* YCu4Zn2 (I4/mmm), (100) surface, 9.5 Å film: HISS (remark: doubtful) electronic density of states near the Fermi level (within about 0.2 eV) 0.286 states/eV per atom
* ZrCo₂P₂ (P3̄m1, No. 164), (112̄0)-oriented surface, 7.3 Å thick film: MS-PBEl (remark: doubtful: it includes the strain energy of another functional's geometry) surface energy γ 1.93 J m⁻²
* Fr₄ZnP₂ (R3̄m, No. 166), substitutional Se impurity at the P site, substituted fraction x = 1/8: HSE06 calculated largest energy gap near the Fermi level 0.566 eV, calculated occupied-unoccupied gap 0.000 eV
* δ-Pd₂Al₃: WC electronic density of states near the Fermi level (within about 0.4 eV) 0.238 states/eV per atom
* θ-Al₂Cu (I4/mcm, No. 140), substitutional Ni impurity at the Al site, dopant: Ni, 3.12%: MN15-L electronic density of states near the Fermi level (within about 0.4 eV) 0.329 states/eV per atom
* Al6PAs5 (C222), Sb substituting for As (site 1 of 3), 1 in 10: HSE06 substitution energy 0.94 eV
* HfTi₄C₂N₃ (I4mm, No. 107): PBEsol electronic density of states near the Fermi level (within about 0.4 eV) 0.313 states/eV per atom
* Rb₂TeSe₂ (Cc, No. 9), neutral missing Te atom, 30-atom host supercell, chemical potentials taken from the elemental phases: PBEsol (remark: doubtful) energy of formation 1.85 eV
* Ag2HgSnS3Te (Cm): PBEsol lowest ω_opt(Γ) (< 0 if imaginary) 23.08 1/cm
* NaAlSe₂ (C2/m, No. 12), (001)-oriented surface, 16.9 Å thick film: PBEsol calculated lowest direct bandgap 2.654 eV
* Ru₃IrS₈ (R3̄, No. 148): TASK electronic density of states near the Fermi level (within about 0.4 eV) 0.314 states/eV per atom
* TaIr₃ (R3̄m, No. 166): r²SCAN electronic density of states near the Fermi level (within about 0.4 eV) 0.375 states/eV per atom
* Ag₅Al₂ (R3̄m, No. 166), (101̄1)-oriented surface, 12.5 Å thick film: PBEsol calculated bandgap energy 0.00 eV
* Rb₂AgBr₃Cl (Amm2, No. 38), neutral missing Rb atom, 28 atoms/cell: r²SCAN mean outward displacement of first-shell atoms from the defect site 0.075 Å, largest displacement of a host atom 0.153 Å
* Rb₂NaScBr₆ (I4/m, No. 87), substitutional S impurity at the Br site (2-fold site), substituted fraction x = 1/30: revM06 (remark: doubtful) calculated largest energy gap near the Fermi level 3.339 eV
* BaCaCdAs₂ (Cmc2₁, No. 36): HISS calculated bandgap energy 1.59 eV
* YPdAuIn (F4̄3m, No. 216), (110)-oriented surface, 7.2 Å thick film: PBEsol electronic density of states near the Fermi level (within about 0.2 eV) 0.454 states/eV per atom
* Sc₂Zr₃C₄ (C2/m, No. 12), (110)-oriented surface, 12.5 Å thick film: vdW-DF2 calculated bandgap energy 0.00 eV
* CeOBiS₂ (P4/nmm, No. 129): vdW-DF2 electronic density of states near the Fermi level (within about 0.2 eV) 1.661 states/eV per atom, spin polarization near the Fermi level 83.87 %, largest on-site spin moment 0.694 μB
* Ir₂CoNi (I4̄m2, No. 119), (100)-oriented surface, 5.4 Å thick film: r²SCAN magnetic moment per atom 0.90 μ_B/atom
* YTiAu₆ (Pmm2, No. 25), neutral missing Y atom, 32 atoms/cell: MS0 electronic density of states near the Fermi level (within about 0.4 eV) 0.513 states/eV per atom
* zircon-type scandium orthovanadate (I4₁/amd, No. 141), substitutional Pb impurity at the Sc site, substituted fraction x = 1/6: r²SCAN calculated largest energy gap near the Fermi level 1.309 eV, calculated occupied-unoccupied gap 0.071 eV; vs experiment: undoped ScVO4 (I41/amd): optical gap = 3.49 eV (77 K, lowest band of the luminescence excitation spectrum)
* Pt₉ZnSn₂ (P4/mmm, No. 123): SCAN+rVV10 electronic density of states near the Fermi level (within about 0.4 eV) 0.463 states/eV per atom
* Bi3InSb2Te9, neutral Te vacancy (site 7 of 9) in a sheet, 30-atom cell, from the pure elements: r2SCAN+rVV10 (remark: doubtful: it includes the strain energy of another functional's geometry) energy of formation 1.47 eV